Benchmark for CsCl-type TmIn

Volume
- calculated, DFT-PBE: 25.77 Å³/atom
- calculated, DFT-r2SCAN: 25.19 Å³/atom
- expt.: 26.14 Å³/atom (diffraction)